Calculated properties

When the (110) surface of Sr2Sn3O8 (C2/m) is calculated with r²SCAN, the E_surf is 1.08 J m⁻².
We ran r²SCAN on PtZn₂Ga (F4̄3m) and found that its net magnetic moment μ is 0.00 μB per atom.
We ran r²SCAN+rVV10 on PtGeS (Pca2₁) and found that its formation energy is -0.69 eV per atom.
When tetragonal Ba2YCu3O6 (P4/mmm) is calculated with r²SCAN+U with the gap of HSE06, with independent particles, the k (film, λ = 248 nm) is 0.37 and the film refractive index at 248 nm is 2.49.
When Bi₄SnTe₇ (P3̄m1) is calculated with perturbation theory (r²SCAN), the electronic dielectric constant supplied to AMSET is 27.2.
We ran TASK on ZnInAsSe (R3m) and found that its calculated min. direct gap minus E_g (TASK mGGA) is 0.00 eV.
When Hf2NbC3 (P-3m1) is calculated with r²SCAN, intrinsic part, bands filled at 300 K, the unconventional spin Hall conductivity (r²SCAN, spin polarisation along the spin flow) is 23 ħ/e S/cm and the r2SCAN SHC is -108 ħ/e S/cm.
We ran r²SCAN+U with independent particles and r²SCAN+U's gap, where absorption reaches 1 per μm on Cu₃Co₃Te₂O₁₂ (I2₁3) and found that its photon energy at which the absorption coefficient reaches 1 μm⁻¹ is 1.78 eV.
We ran r²SCAN+U on BaAg2MnV2O8 (P-3) and found that its bulk elastic modulus is 88 GPa.
When a (121)-oriented surface of BaMg₅Au₂ (Immm) is calculated with r²SCAN, the E_surf is 0.73 J m⁻².
We ran r²SCAN+rVV10 on a (023)-oriented surface of PbAl₂S₄ (Cccm) and found that its E_surf is 0.44 J m⁻².
We ran linear response in r²SCAN on La₃N₂S (P3̄m1) and found that its electron-phonon mass enhancement parameter λ is 0.32.
We ran HSE06 on BaCu₂SnS₄ (P3₁21) and found that its calculated band gap is 1.64 eV. In experiments on BaCu2SnS4 (P3121), the band gap is 1.88 eV (UV-vis diffuse reflectance).
When Ca₃LaCr₂Ti₂O₁₂ (P1) is calculated with r²SCAN+U (remark: the crystal is unstable), the energy released on reaction with ice is 1.38 eV per molecule.
We ran AMSET without the carriers' screening of phonons (r²SCAN's bands fitted to HSE06's, with spin-orbit coupling) on CdIn₂GeN₄ (I4̄2m) and found that its AMSET hole drift mobility at T = 300 K is 73 cm2/V·s, its maximum p-type power factor at 300 K from AMSET is 18.2 μW/(cm K²), its thermoelectric power from AMSET for 10¹⁹ holes/cm³ at 300 K is 327 μV K⁻¹, its peak p-type ZT at 300 K with an assumed lattice thermal conductivity is 0.32, its hole mobility μ_h at 300 K along the second-highest-mobility axis (AMSET) is 53 cm2/V·s and its 1/τ_POP (holes, pure crystal, 300 K) is 23.2 per ps.
When Zr₃₂C₃₁ (Pm3̄m) is calculated with r²SCAN, the ρ is 6.53 g/cm3, the E_compound − E_competing phases is 0 meV atom⁻¹, the cohesive energy (E_coh) is 7.64 eV per atom and the N(E_F) is 0.14 per eV per atom.
We ran Boltzmann equation in r²SCAN+rVV10 on Ga₄GeSb₂Se (I4̄2m) and found that its fraction of the phonon thermal conductivity carried by interband tunneling at 300 K (r2SCAN BTE) is 1.16 %, its κ_L,max/κ_L,min at 300 K (r2SCAN, BTE) is 1.09, its worst-direction phonon thermal conductivity k_ph at 300 K (Boltzmann transport, r2SCAN) is 9.31 W m-1 K-1, its average phonon broadening relative to mode frequency at 300 K from the BTE with the r2SCAN functional is 0.85 %, its directionally averaged lattice thermal conductivity κ_L at 300 K from the r2SCAN phonon BTE is 9.89 W m-1 K-1 and its r²SCAN+rVV10 κ_l,avg at T = 300 K and grain size d = 20 nm is 2.54 W m-1 K-1.
When AgGaSnSe₄ (I4̄) is calculated with HSE06, on the structure from r²SCAN, the HSE06 electronic dielectric constant is 6.83.
When a (010)-oriented surface of MgSn₂Bi₂ (Cmc2₁) is calculated with r²SCAN, the E_surf is 0.18 J m⁻².
When Cu₃In₂GaTe₆ (C2) is calculated with HSE06, the calculated band gap is 1.14 eV.
We ran r²SCAN+U on Cu₁₁Mn₁₃O₃₂ (R3) (temperature: 300, grain: 50) and found that its Γ_4ph/Γ_total of heat-carrying phonons at 300 K (r2SCAN+U, BTE) is 7.5 %, its r2SCAN+U BTE phonon MFP at 50% thermal conductivity accumulation at 300 K is 46.4 nm and its ratio of polycrystalline (50 nm grains) to single-crystal lattice thermal conductivity at 300 K in r2SCAN+U is 65.2 %.
When Sc6Co2In (Immm) is calculated with r²SCAN, the mean screening shift of the Sc 2p3/2 core level is 0.04 eV.
When Fe2Si (P-3m1) is calculated with PBEsol, the highest spin polarisation of the phonon-limited conductivity along any direction is 0.00 %, the absolute value of the average spin polarisation of the phonon-limited current is 0.00 % and the phonon-limited resistivity along the most conductive direction at 300 K is 17.18 μΩ·cm.
When Te₂O₅ (P2₁) is calculated with r²SCAN, the κ_lat along the a axis at 300 K from the phonon Boltzmann equation in r2SCAN is 6.94 W m-1 K-1, the b-axis κ_l at T = 300 K obtained by solving the BTE with the r²SCAN functional is 9.05 W m-1 K-1, the phonon thermal conductivity along the c axis at 300 K from r2SCAN Boltzmann transport calculations is 3.42 W m-1 K-1, the r2SCAN BTE mean free path Λ_50 at 50% thermal conductivity accumulation at 300 K is 44.7 nm, the isotope-pure κ_ph at T = 300 K, averaged over directions (BTE, r2SCAN) is 6.40 W m-1 K-1 and the r2SCAN BTE 4ph share of heat-carrying phonon scattering at T = 300 K is 8.6 %.
When Ti₃Al₂O (P4₁32) is calculated with r²SCAN, at 300 K with vibrations, the equilibrium volume at 300 K (r2SCAN + phonons) is 13.75 Å^3/atom.
When Sc₆Ru₅Ag (Immm) is calculated with r²SCAN, the formation energy is -0.56 eV per atom.
We ran r²SCAN on a (116)-oriented surface of HfNi₂ZnAl₄ (I4/mmm) (spin polarisation off) and found that its electron work function is 4.22 eV.
We ran phonons alone in r²SCAN, at 300 K on Ta2NiAs (P21/m) and found that its electronic mean free path ℓ at T = 300 K calculated with r²SCAN is 4.6 nm.
When NaCl-type YBi is calculated with HSE06 with spin-orbit coupling, the E_g (HSE06+SOC) is 0.00 eV and the signed inversion gap at the HSE06 level (positive if normal, negative if inverted) is -0.11 eV.
We ran r²SCAN on a (120)-oriented surface of ScAlN₂ (Pmc2₁) and found that its E_surf is 1.79 J m⁻².
When a (310)-oriented surface of BeFe₂O₄ (Pnma) is calculated with r²SCAN+U, the E_surf is 1.50 J m⁻².
We ran r²SCAN on a (112̄0)-oriented surface of CuPt-ordered GaAlAs₂ and found that its E_surf is 0.79 J m⁻².